Relaxed structures from a DFT study of 2H-WS2 (P63/mmc) with Ge on 2.08% of the S sites (7.7×10²⁰ cm⁻³); bulk layered crystal, periodic array of neutral dopants, at the undoped r2SCAN+rVV10 lattice

They can include metastable forms, forms that only their symmetry keeps from distorting, and reference structures, such as a clean host or a free molecule. Many lattices were held, and may come from another functional.

A doped cell (1 Ge, 47 S and 24 W atoms), relaxed in r2SCAN+rVV10 on the undoped crystal's lattice:
72
Lattice="0 -10.9829 0 -9.5115 -5.4914 0 0 0 -12.4942" pbc="T T T"
S -6.342 -12.812 -10.911
S -7.923 -10.069 -10.915
S -4.757 -10.067 -10.911
S -1.585 -10.069 -10.911
S -6.342 -7.323 -10.91
S -3.169 -7.321 -10.911
S 0 -7.32 -10.91
S -7.927 -4.578 -10.911
S -4.754 -4.576 -10.911
S -1.588 -4.578 -10.915
S -3.169 -1.831 -10.91
S 0 -1.827 -10.915
W 0 -3.661 -9.356
W -7.927 -11.896 -9.341
W -4.755 -11.899 -9.345
W -6.343 -9.153 -9.341
W -3.17 -9.152 -9.347
W 0 -9.152 -9.345
W -7.928 -6.409 -9.341
W -4.756 -6.407 -9.345
W -1.584 -6.404 -9.341
W -6.341 -3.661 -9.347
W -3.168 -3.662 -9.341
W -1.584 -0.917 -9.341
S -7.926 -15.557 -7.782
S -6.34 -12.815 -7.782
S -7.94 -10.06 -7.776
S -4.754 -10.068 -7.782
S -1.586 -10.066 -7.782
S -6.341 -7.322 -7.78
S -3.172 -7.323 -7.782
S 0 -7.322 -7.78
S -4.757 -4.576 -7.782
S -1.572 -4.568 -7.776
S -3.17 -1.83 -7.78
S 0 -1.846 -7.776
Ge 0 -3.661 -4.832
S -7.917 -11.928 -4.726
S -4.769 -11.891 -4.711
S -1.607 -11.875 -4.726
S -3.17 -9.152 -4.71
S 0 -9.167 -4.711
S -6.311 -9.145 -4.726
S -7.905 -6.384 -4.726
S -4.743 -6.399 -4.711
S -1.594 -6.436 -4.726
S -6.341 -3.661 -4.71
S -3.201 -3.654 -4.726
W -3.183 -12.806 -3.162
W -7.882 -10.093 -3.186
W -6.328 -7.315 -3.162
W 0 -7.336 -3.162
W -1.63 -4.602 -3.186
W 0 -1.779 -3.186
W -6.344 -12.822 -3.145
W -4.75 -10.06 -3.145
W -1.594 -10.067 -3.145
W -3.167 -7.33 -3.145
W -7.917 -4.575 -3.145
W -4.761 -4.569 -3.145
S 0 -3.661 -1.673
S -7.934 -11.909 -1.591
S -4.758 -11.897 -1.584
S -1.599 -11.9 -1.591
S -3.17 -9.152 -1.576
S 0 -9.155 -1.584
S -6.335 -9.14 -1.591
S -7.912 -6.408 -1.591
S -4.753 -6.405 -1.584
S -1.577 -6.418 -1.591
S -6.341 -3.661 -1.576
S -3.176 -3.648 -1.591

A doped cell (1 Ge, 47 S and 24 W atoms, net moment 1.9 μB), relaxed in r2SCAN+rVV10 on the undoped crystal's lattice:
72
Lattice="0 -10.9829 0 -9.5115 -5.4914 0 0 0 -12.4942" pbc="T T T"
S -6.34 -12.819 -10.943
S -7.925 -10.072 -10.948
S -4.754 -10.072 -10.943
S -1.587 -10.07 -10.944
S -6.339 -7.324 -10.945
S -3.172 -7.327 -10.943
S -0.001 -7.329 -10.945
S -7.926 -4.579 -10.944
S -4.758 -4.58 -10.944
S -1.587 -4.581 -10.948
S -3.174 -1.833 -10.945
S 0 -1.833 -10.948
W -7.927 -11.904 -9.382
W -4.758 -11.901 -9.377
W -6.339 -9.155 -9.382
W -3.171 -9.156 -9.376
W -0.001 -9.158 -9.377
W -7.925 -6.41 -9.382
W -4.755 -6.41 -9.377
W -1.585 -6.413 -9.382
W -6.341 -3.665 -9.375
W -3.173 -3.663 -9.382
W 0 -3.665 -9.384
W -1.588 -0.918 -9.382
S -6.343 -12.816 -7.811
S -7.925 -10.073 -7.821
S -4.758 -10.071 -7.811
S -1.585 -10.074 -7.811
S -6.34 -7.325 -7.813
S -3.169 -7.324 -7.811
S -0.001 -7.327 -7.813
S -7.927 -4.582 -7.811
S -4.754 -4.579 -7.811
S -1.587 -4.581 -7.821
S -3.172 -1.834 -7.813
S -0.001 -1.832 -7.821
Ge -9.503 -9.15 -5.145
S -9.507 -14.633 -4.675
S -7.939 -11.862 -4.667
S -4.743 -11.901 -4.675
S -6.375 -9.152 -4.667
S -3.166 -9.151 -4.685
S -7.942 -6.436 -4.667
S -4.759 -6.41 -4.675
S -1.563 -6.372 -4.667
S -6.337 -3.659 -4.684
S -3.127 -3.662 -4.667
S -1.56 -0.945 -4.667
W -9.507 -12.796 -3.105
W -6.339 -12.81 -3.117
W -7.943 -10.053 -3.068
W -4.754 -10.064 -3.117
W -1.581 -10.069 -3.116
W -9.507 -7.345 -3.069
W -6.351 -7.328 -3.106
W -3.164 -7.319 -3.117
W -7.922 -4.577 -3.116
W -4.748 -4.573 -3.117
W -1.558 -4.563 -3.069
W -3.152 -1.837 -3.106
S -9.507 -14.642 -1.555
S -4.751 -11.896 -1.556
S -3.166 -9.151 -1.554
S -4.751 -6.405 -1.556
S -6.336 -3.659 -1.554
S -7.916 -11.902 -1.53
S -1.583 -11.89 -1.531
S -9.507 -9.151 -1.506
S -6.329 -9.152 -1.531
S -7.92 -6.398 -1.53
S -1.586 -6.41 -1.531
S -3.173 -3.662 -1.531
